Computed values

At the r2SCAN level, CoRu5Sn6 in C2/m (+2.4% biaxial strain in the (001) plane, other dimensions held) shows a net spin moment of 0.40 μB per atom. According to LDA, CoNi2Pb in F-43m, No. 216 (constrained to the Ni2CoSn lattice) has a net spin moment of 0.00 μB per atom. At the r2SCAN level, paramelaconite (Cu4O3) shows a net spin moment of 0.28 μB per atom. At the r2SCAN level, CoFe in Pmma, No. 51 (remark: not the ground state) shows a net spin moment of 2.18 μB per atom. As measured, Fe0.5Co0.5 (Pm-3m) has a saturation moment per atom of 2.42 μB (magnetization). According to MS-PBEl, Ni5Zn in P-62m, No. 189 (constrained to the MgNi5 lattice) has a net spin moment of 0.44 μB per atom. At the PBEsol+SOC level, CuDy2Ga in P4/mmm, No. 123 ([001] axis strained uniaxially by -1.5%) (remark: not the ground state) shows a net spin moment of 2.30 μB per atom. At the PBEsol level, Tl2MnF5 in P4/mmm shows a net spin moment of 0.50 μB per atom. At the PBEsol level, Fe4MnNiPd2 in P4/mmm, No. 123 ([100] axis strained uniaxially by +1.2%) shows a net spin moment of 1.93 μB per atom. According to HSE06, Cu6LuN8 in Fm-3m, No. 225 has a net spin moment of 0.20 μB per atom. At the SOGGA11 level, CoC4N2H4Br2 in Cmmm, No. 65 shows a net spin moment of 0.08 μB per atom. At the PBEsol+SOC level, Ni9Pd2Pt in P4/mmm, No. 123 shows a net spin moment of 0.59 μB per atom. At the LDA level, Heusler MnNi2Sb in Fm-3m, No. 225 shows a net spin moment of 0.94 μB per atom. When it is measured, the saturation moment per atom is 0.805 μB (low-temperature magnetization). At the PBEsol level, Cr5Co in Cmmm (on the lattice of V5Co) shows a net spin moment of 0.44 μB per atom. At the HSE06 level, Bi2FeO6Sr in R3, No. 146 ([0001] axis strained uniaxially by +1%) shows a net spin moment of 0.40 μB per atom. According to rSCAN, Heusler Co2MnSn has a net spin moment of 1.29 μB per atom. Measurements on it find a saturation moment per atom of 1.27 μB (saturation magnetisation). At the LDA level, Ni7Zn3 in C2/m, No. 12 shows a net spin moment of 0.14 μB per atom. According to LDA, CuNNpO in P4/nmm, No. 129 has a net spin moment of 0.75 μB per atom. According to r2SCAN, O12OsY6 in R-3, No. 148 has a net spin moment of 0.11 μB per atom. According to r²SCAN+SOC, FeNSc3 in Pm-3m, No. 221 has a net spin moment of 0.15 μB per atom. According to PBEsol, BaFeGeO6 in P312, No. 149 has a net spin moment of 0.22 μB per atom. At the r2SCAN level, MnPd5 in Amm2, No. 38 shows a net spin moment of 0.00 μB per atom. According to LDA+SOC, Ge2Mn2Yb in I4/mmm, No. 139 (under biaxial strain of +0.8% in the (001) plane) (remark: not the ground state; 4f moments left out) has a net spin moment of 0.92 μB per atom. At the BLYP level, Co2NiPdPt2 in P4mm, No. 99 shows a net spin moment of 0.91 μB per atom. According to r2SCAN, Co2Fe9Mo3 in Amm2, No. 38 (10 GPa) (remark: doubtful) has a net spin moment of 1.77 μB per atom. At the r²SCAN-L level, Au5Mn in Pmmn, No. 59 (ferromagnetic) shows a net spin moment of 0.73 μB per atom. According to r2SCAN, MnPd3Ni4 in Immm has a net spin moment of 1.01 μB per atom. At the HSE06 level, Mn4Se3S in P-43m (remark: not the ground state) shows a net spin moment of 2.50 μB per atom. At the v2-sregTM level, CoPd2Pt2 in I4/mmm, No. 139 (5 GPa) shows a net spin moment of 0.60 μB per atom. At the PBEsol+SOC level, Al3BaCu6Eu2 in C2/m, No. 12 (under biaxial strain of +3.6% in the (010) plane) shows a net spin moment of 1.17 μB per atom. At the SOGGA level, ClHoS in Pmmn, No. 59 (2 GPa) shows a net spin moment of 1.33 μB per atom. At the LDA (VWN) level, Fe4NbV in F-43m, No. 216 (remark: doubtful) shows a net spin moment of 0.66 μB per atom. According to PBEsol, Sb2U in P4/nmm, No. 129 has a net spin moment of 0.00 μB per atom.